PET-OMAD-S (machine-learned potential) run on hexagonal ZnS finished: B_0 = 75 GPa; vs expt.: bulk modulus = 76.4 GPa (single crystal)
DFT-PBEsol run on BaCl2 in Fm-3m, lattice fixed to that of SrCl2 finished: B_0 = 63 GPa; vs expt.: unstrained BaCl2 (Pnma): bulk modulus = 47.2 GPa
DFT-PBEsol run on Heusler YPd2Pb finished: B_0 = 111 GPa
DFT (LDA) run on In2AlP2As in I-4m2 finished: B_0 = 74 GPa